Simulation summary

1. NbTe (P-6m2): PBEsol (remark: without LO-TO splitting) maximum zone-center phonon frequency (no LO-TO splitting) 239 cm⁻¹
2. L12 MnPt3 (Pm-3m, #221), under biaxial strain of +2% in the (111) plane, other dimensions fixed: PBEsol (remark: without LO-TO splitting) maximum zone-center phonon frequency (no LO-TO splitting) 195 cm⁻¹
3. ZrTaSi (I4/mmm), +3% shear strain between [001] and [100]: HSE12 (remark: without LO-TO splitting) maximum zone-center phonon frequency (no LO-TO splitting) 362 cm⁻¹
4. tetragonal Pt3Ni2Cd (P4/mmm, #123): r2SCAN (remark: doubtful; without LO-TO splitting) maximum zone-center phonon frequency (no LO-TO splitting) 238 cm⁻¹
5. monoclinic YSc2GaN4 (Pm, #6): r2SCAN (remark: without LO-TO splitting) maximum zone-center phonon frequency (no LO-TO splitting) 666 cm⁻¹
6. monoclinic Sr6AgN (C2/m, #12): PBEsol (remark: without LO-TO splitting) maximum zone-center phonon frequency (no LO-TO splitting) 259 cm⁻¹
7. Cu2HfS3 (C2/m): PBEsol (remark: without LO-TO splitting) maximum zone-center phonon frequency (no LO-TO splitting) 359 cm⁻¹
8. In3GaAs3Sb (Pm), +1.5% uniaxial strain along [001]: PBEsol (remark: without LO-TO splitting) maximum zone-center phonon frequency (no LO-TO splitting) 223 cm⁻¹
9. tetragonal Sr3Sc2O6 (I4/mmm, #139): PBEsol (remark: without LO-TO splitting) maximum zone-center phonon frequency (no LO-TO splitting) 674 cm⁻¹
10. PbTi2O5 (C2), on the lattice of BaTi2O5: r2SCAN (remark: without LO-TO splitting) maximum zone-center phonon frequency (no LO-TO splitting) 804 cm⁻¹
11. Zr5Zn (P-62m): HISS (remark: without LO-TO splitting) maximum zone-center phonon frequency (no LO-TO splitting) 217 cm⁻¹
12. YHfN (P-6m2): PBEsol (remark: without LO-TO splitting) maximum zone-center phonon frequency (no LO-TO splitting) 564 cm⁻¹
13. monoclinic Sc2AlGaN4 (C2/m, #12): PET-OMat-S (machine-learned potential) (remark: without LO-TO splitting) maximum zone-center phonon frequency (no LO-TO splitting) 642 cm⁻¹
14. tetragonal Ba3CaN2O (P4/mmm, #123): HSE06 (remark: without LO-TO splitting) maximum zone-center phonon frequency (no LO-TO splitting) 440 cm⁻¹
15. Co2Fe (C2/c): EAM (force field) (remark: without LO-TO splitting) maximum zone-center phonon frequency (no LO-TO splitting) 308 cm⁻¹
16. KBe2BO3F2 (R32): r2SCAN (remark: without LO-TO splitting) maximum zone-center phonon frequency (no LO-TO splitting) 1313 cm⁻¹
17. orthorhombic GeSiO4 (Cmmm, #65): PET-OMAD-S (machine-learned potential) (remark: without LO-TO splitting) maximum zone-center phonon frequency (no LO-TO splitting) 862 cm⁻¹
18. orthorhombic CrSi2 (Fddd, #70), under biaxial strain of +3% in the (001) plane, other dimensions fixed: rev-vdW-DF2 (remark: without LO-TO splitting) maximum zone-center phonon frequency (no LO-TO splitting) 458 cm⁻¹; vs expt.: CrSi2 (P6222): highest zone-centre phonon 456 cm⁻¹ (the highest Raman-active mode, at 295 K, by Raman spectroscopy, on a single crystal)
19. monoclinic TaAu5 (C2/m, #12), at 12 GPa: r2SCAN (remark: without LO-TO splitting) maximum zone-center phonon frequency (no LO-TO splitting) 179 cm⁻¹
20. monoclinic Cs4Cu4Te3Se (Cm, #8), uniaxial [100] strain of -1.5%: PBEsol (remark: without LO-TO splitting) maximum zone-center phonon frequency (no LO-TO splitting) 311 cm⁻¹
21. WNi2 (Immm): SevenNet-0 (machine-learned potential) (remark: without LO-TO splitting) maximum zone-center phonon frequency (no LO-TO splitting) 218 cm⁻¹
22. orthorhombic SrMgLa2 (Pmm2, #25): PET-OMat-S (machine-learned potential) (remark: without LO-TO splitting) maximum zone-center phonon frequency (no LO-TO splitting) 160 cm⁻¹
23. akimotoite (MgSiO3) (R-3), +3% uniaxial strain along [0001]: r2SCAN (remark: without LO-TO splitting) maximum zone-center phonon frequency (no LO-TO splitting) 778 cm⁻¹; vs expt.: unstrained MgSiO3 (R-3): highest zone-centre phonon 802 cm⁻¹ (powder, 293 K, Raman spectroscopy)
24. AgNCO (Cmcm), +1% biaxial strain in the (100) plane: MACE-MPA-0+D3(BJ) (machine-learned potential) (remark: doubtful: it relaxed to a cell whose proportions differ from the given one's by over 8%; without LO-TO splitting) maximum zone-center phonon frequency (no LO-TO splitting) 2028 cm⁻¹